First-principles data

platinum nickel silicide (PtNi3Si4) in R3
functional: PET-OMAD-S (machine-learned potential)
volume: 12.0 Å³ per atom

rhombohedral potassium metaniobate, +2% uniaxial strain along [0001]
functional: GGA-PBE
volume: 13.6 Å³ per atom
measured: unstrained KNbO3 (P4mm): volume 12.98 Å³/atom (diffraction)

B1 barium monotelluride
functional: GGA-PBE
volume: 44.1 Å³ per atom
measured: volume 42.62 Å³/atom (diffraction)

intermetallic CaGa2 in P6/mmm, started as P-3m1
functional: GGA-PBEsol
volume: 21.3 Å³ per atom